Simulation summary

Formula  Symmetry  Functional  Remark  Computed band gap [eV]  measured
Ca5Ge3O11  P-1  HSE06 with spin-orbit coupling  -  5.19  -
Hf2ZrN4  C2/m  r2SCANh  -  1.86  -
CaIr2O6  P-31m  DFT (r2SCAN)  -  0.47  -
BeHfTe  Cmcm  HSE06 with spin-orbit coupling  -  0.00  -
Bi14Te13Se8  R-3  r2SCAN+rVV10  -  0.55  -
Cs2Ag2ZrTe4  C222  HSE06+D3  -  1.84  -
Cd3Zn2TeSe4  Imm2  DD-r2SCANH with spin-orbit coupling  -  1.55  -
InSe  R3m  HSE06+D3  -  1.13  band gap = 1.32 eV (rhombohedral, indirect)
MgZrIn2  I4/mmm  r2SCAN+rVV10  -  0.00  -
Mg8Cd16Zn7CoSe32  I-4  r2SCAN+rVV10  -  1.68  -
brannerite-type ZnV2O6  C2/m  hybrid DFT (HSE06)  -  3.67  band gap = 2.09 eV (powder, diffuse reflectance)
In3AlAs4  P-43m  HSE06 with spin-orbit coupling  -  0.92  -
Ba4CaCuSi8B4O28  Fmm2  PBE0  -  5.23  -
Cd(HF2)2  Fddd  hybrid DFT (HSE06)  -  7.20  -
LiTaSiO5  P2_1/c  hybrid DFT (HSE06)  -  5.53  -
Ba3SrMg2Si4O14  Cm  hybrid DFT (HSE06)  -  6.35  -
MgPbP2  I-42d  r2SCAN+rVV10  -  0.77  -
TaMoSe2S2  P-6m2  r2SCAN+D4  -  0.00  -
iridarsenite (IrAs2)  -  hybrid DFT (HSE06)  -  1.35  optical gap = 1.0 eV (300 K, direct, approximate)
La3MnN5  I4/mcm  r2SCAN+rVV10  -  0.00  -
Tb2PbTe  R-3m  hybrid DFT (HSE06)  4f levels left out  0.00  -
Mg2Si  Fm-3m  hybrid DFT (HSE06)  -  0.56  band gap = 0.77 eV (antifluorite, 0 K, indirect)
Al2WO6  P-31m  hybrid DFT (HSE06)  -  3.80  -
Ag12HgS6  R-3  hybrid DFT (HSE06)  -  1.61  -